First-principles data

- orthorhombic NaAlS<sub>2</sub> (space group Pna2<sub>1</sub>): GGA-PBE theoretical band gap 3.50 eV
- RbKS (space group Pnma): GW (G0W0@r²SCAN) theoretical band gap 4.30 eV
- CsSb2O3Br (space group R3m): HSE theoretical band gap 4.03 eV
- tetragonal ThP<sub>2</sub> (space group P4/nmm): r²SCAN theoretical band gap 0.00 eV
- trigonal hafnium oxide (HfO<sub>2</sub>) (space group P-3m1), ISPIN = 1: GGA-PBE theoretical band gap 4.77 eV; vs measured: HfO2 (P21/c): band gap = 5.9 eV
- hexagonal ordered ZrI<sub>1.5</sub>Br<sub>1.5</sub> (space group P-62m), ISPIN = 1: HSEsol theoretical band gap 1.04 eV
- SrSO4·H2O (space group C2/c): DD-r²SCANH with spin-orbit coupling theoretical band gap 9.82 eV
- orthorhombic U<sub>3</sub>Co<sub>2</sub>Ge<sub>7</sub> (space group Cmmm): r²SCAN theoretical band gap 0.00 eV
- orthorhombic LiCl·H<sub>2</sub>O (space group Pmm2): HSE theoretical band gap 6.19 eV
- monoclinic sodium antimony disulfide (NaSbS<sub>2</sub>) (space group Pc): HSE theoretical band gap 1.23 eV; vs measured: NaSbS2 (monoclinic, C2/c): band gap = 1.73 eV (powder, 300 K, UV-Vis diffuse reflectance)
- tetragonal strontium yttrium tantalate (Sr<sub>2</sub>YTaO<sub>6</sub>) (space group I4/m): HSE theoretical band gap 5.46 eV; vs measured: Sr2YTaO6 (P21/c): optical gap = 4.7 eV (at room temperature, from the onset of optical absorption)
- orthorhombic CsSnBr<sub>2</sub>Cl (space group Pnma): r²SCAN+rVV10 theoretical band gap 0.98 eV; vs measured: CsSnBr2Cl (alloy, Pm-3m): band gap = 2.1 eV (diffuse reflectance)
- cubic Cs<sub>2</sub>RbCeCl<sub>6</sub> (space group Fm-3m): HSE theoretical band gap 4.50 eV
- rhombohedral Hg<sub>3</sub>Re<sub>2</sub>O<sub>8</sub>S<sub>2</sub> (space group R-3m): HSE theoretical band gap 4.87 eV
- cubic K<sub>2</sub>LiCoH<sub>6</sub> (space group Fm-3m): HSE theoretical band gap 4.11 eV
- triclinic CsNaSn<sub>2</sub>Se<sub>5</sub> (space group P-1): r²SCAN+rVV10 theoretical band gap 1.28 eV
- LaLuO2F2 (space group P2/c): HSE theoretical band gap 6.35 eV
- monoclinic potassium zirconate (K<sub>2</sub>ZrO<sub>3</sub>) (space group C2/m), start: r²SCAN: GW (G0W0@r²SCAN) theoretical band gap 6.49 eV
- cubic K<sub>3</sub>BF<sub>6</sub> (space group Fm-3m): HSE theoretical band gap 8.97 eV
- Na3BSe3 (space group P63/m): HSE theoretical band gap 3.35 eV
- cubic zinc telluride (ZnTe) (space group Pm-3n): HSE theoretical band gap 2.08 eV; vs measured: ZnTe (F-43m): band gap = 2.2 eV (approximate)
- tetragonal Ag<sub>2</sub>HgO<sub>2</sub> (space group P4<sub>1</sub>2<sub>1</sub>2): HSE theoretical band gap 1.39 eV
- vacancy-ordered double perovskite Rb2TiCl6 (space group Fm-3m): r²SCAN+rVV10 theoretical band gap 2.40 eV
- Lu2O2Se (space group P-3m1): r²SCAN theoretical band gap 2.54 eV